{"formula": "molybdenum mononitride (MoN)", "sg": "P63/mmc, #194", "case": "ε_biax = +3% in the (0001) plane", "measured": "unstrained MoN (P63mc): volume 10.01 Å³/atom (diffraction)", "xc": "PET-OMat-S (machine-learned potential)", "mean atomic volume [Å³/atom]": 11}